Computed values

CdZn<sub>3</sub>Ge<sub>4</sub>As<sub>6</sub>Sb<sub>2</sub> in P1
functional: SevenNet-0 (machine-learned potential)
remark: without LO-TO splitting
highest-frequency Γ mode without LO–TO splitting: 220 cm⁻¹

RhZr<sub>3</sub> in Pm-3n
functional: GGA-PBEsol
remark: without LO-TO splitting
highest-frequency Γ mode without LO–TO splitting: 252 cm⁻¹

InGa<sub>6</sub>N<sub>2</sub>As<sub>5</sub> in Cm
functional: PET-OMat-S (machine-learned potential)
remark: without LO-TO splitting
highest-frequency Γ mode without LO–TO splitting: 476 cm⁻¹

CdK<sub>2</sub>Ge in Cmcm
functional: GGA-PBEsol
remark: without LO-TO splitting
highest-frequency Γ mode without LO–TO splitting: 221 cm⁻¹

ZnPbTe<sub>2</sub> in R3m
functional: HSE06+D3
remark: without LO-TO splitting
highest-frequency Γ mode without LO–TO splitting: 212 cm⁻¹

NaHSe in P2<sub>1</sub>/m
functional: PBE0
remark: without LO-TO splitting
highest-frequency Γ mode without LO–TO splitting: 2368 cm⁻¹

AlB2-type TaB<sub>2</sub>, +3.6% axial strain along [11-20] at fixed cross-section
functional: r²SCAN
remark: without LO-TO splitting
highest-frequency Γ mode without LO–TO splitting: 780 cm⁻¹

SnCdAu<sub>2</sub>S<sub>4</sub> in I-42m
functional: SevenNet-0 (machine-learned potential)
remark: doubtful: it relaxed to a cell whose proportions differ from the given one's by over 8%; without LO-TO splitting
highest-frequency Γ mode without LO–TO splitting: 229 cm⁻¹

Rh<sub>3</sub>IrTi<sub>4</sub>As<sub>4</sub> in P-43m
functional: GGA-PBEsol
remark: without LO-TO splitting
highest-frequency Γ mode without LO–TO splitting: 300 cm⁻¹

Al<sub>2</sub>GaP<sub>3</sub> in P3m1, ε_[0001] = +0.8%, uniaxial
functional: GGA-PBEsol
remark: without LO-TO splitting
highest-frequency Γ mode without LO–TO splitting: 436 cm⁻¹

Ni<sub>3</sub>CoFe<sub>4</sub> in P4/mmm
functional: PET-OMat-S (machine-learned potential)
remark: without LO-TO splitting
highest-frequency Γ mode without LO–TO splitting: 287 cm⁻¹

AlCuF<sub>4</sub> in P-43m
functional: SevenNet-l3i5 (machine-learned potential)
remark: without LO-TO splitting
highest-frequency Γ mode without LO–TO splitting: 697 cm⁻¹

Mg<sub>2</sub>GeO<sub>4</sub> in I4/mmm
functional: rigid-ion Morse (force field)
remark: without LO-TO splitting
highest-frequency Γ mode without LO–TO splitting: 850 cm⁻¹
expt.: Mg2GeO4 (Fd-3m): highest zone-centre phonon 777 cm⁻¹ (powder, Raman)

Sc3HfCd4 in P4/mmm
functional: MACE-MPA-0 (machine-learned potential)
remark: without LO-TO splitting
highest-frequency Γ mode without LO–TO splitting: 172 cm⁻¹

In<sub>3</sub>CdCo<sub>4</sub> in P4/mmm
functional: GGA-PBEsol
remark: without LO-TO splitting
highest-frequency Γ mode without LO–TO splitting: 218 cm⁻¹

C<sub>20</sub>H<sub>20</sub>S<sub>2</sub> in P-1
functional: r2SCAN+D3(BJ)
remark: without LO-TO splitting
highest-frequency Γ mode without LO–TO splitting: 3178 cm⁻¹